At the GGA-PBEsol level, LaBi$_{2}$O$_{4}$Cl (P4/mmm) shows a volume per atom of 17.4 Å³/atom. As measured, Rb3AuO (Pm-3m) has a = 5.501 Å (diffraction). At the r²SCAN level, antiperovskite rubidium auride oxide (Pm$\bar{3}$m) shows a calculated density of 4.644 g/cm3, a nearest-neighbor distance averaged over all atoms of 2.986 angstrom, a lattice parameter a of 5.516 angstrom and a mean distance between the rubidium site and the 2 closest atoms of 2.758 angstrom. At the rSCAN level, Ga$_{2}$AlPSb$_{2}$ (I$\bar{4}$m2) shows an electron effective mass m* of 0.20 m0. According to optB88-vdW, WC-type HfS (P-6m2) has a density of states within about 0.2 eV of the Fermi energy of 0.067 states/eV per atom. At the LDA level, SnSi5 (I-4m2) shows a bulk elastic modulus of 84 GPa. Experiment gives LiGaTe2 (chalcopyrite, I-42d) at ambient pressure a band gap of 2.41 eV (single crystal, 298 K). At the GGA-PBEsol level, chalcopyrite LiGaTe2 (I-42d) (at 0.5 GPa) shows a theoretical E$_{g}$ (direct) of 1.777 eV. According to GGA-PBEsol, MoCu (P4/nmm) has a volume per atom of 13.7 Å³/atom. At the GGA-PBEsol level, delafossite CuInO2 (R-3m) (at 6 GPa) shows a wavenumber of the lowest-lying optical phonon at the Brillouin zone centre (negative if imaginary) of 124.0 cm-1, a Tr(κ$_{L}$)/3 at 300 K of 24.57 W/m·K, an in-plane (⊥ c) lattice thermal conductivity at 300 K of 24.46 W/m·K, a lattice thermal conductivity in the c direction at 300 K of 24.79 W/m·K and an average κ$_{L}$ at 300 K (isotopically pure) of 24.87 W/m·K. When Ni3ZnN (Pm-3m) is measured, the band gap is 0 eV (perovskite, a metal, no gap). According to PBE+rVV10L, Ni3ZnN (Pm-3m) has a theoretical electronic band gap of 0.00 eV. At the r²SCAN level, RuCu2Al (P-3m1) (on the lattice of AgCu2Al) shows a density of states within about 0.2 eV of the Fermi energy of 0.876 states/eV per atom, an unscreened plasma energy averaged over polarisation directions of 5.338 eV, an intraband plasma frequency ω$_{p}$ (E ∥ ab) of 5.723 eV, a Drude plasma energy ħω_p along the c axis of 4.470 eV, a bulk resistivity × MFP, directional mean of 8.373 10⁻¹⁶ Ω m² and a basal-plane ρλ of 7.424 10⁻¹⁶ Ω m². According to r²SCAN, NbMoSiC (P$\bar{6}$m2) (on the lattice of NbMoAlC) has a density of states within about 0.2 eV of the Fermi energy of 0.707 states/eV per atom. At the TPSS level, VNbCN (Pmm2) shows a theoretical electronic band gap of 0.00 eV.